Simulation summary

Within SCAN, B1 silver(I) bromide (remark: without LO-TO splitting) is found to have an ω_max(Γ) of 83 cm^-1. As measured, AgBr (Fm-3m) has a highest zone-centre phonon of 85 cm⁻¹ (25 K, far-infrared reflection).
Within HSE06+D3, α-BFO is found to have an elastic tensor component C33 of 164 GPa, an elastic tensor component C44 of 42.3 GPa and an elastic tensor component C66 of 57.2 GPa. Experimentally, it has a C44 of 40 GPa (by acoustic pump-probe spectroscopy, on a single crystal).
D019 GeMn3 was studied in revPBE+D3, where its formation energy from the elements equals -0.20 eV/atom.
Within PBE+D3, monoclinic CaO5Te2 (space group P21/c, No. 14) is found to have a static dielectric constant κ of 13.7. Experimentally, CaO5Te2 (phase not stated) has a static permittivity of 19.3 (ceramic, at 10 GHz).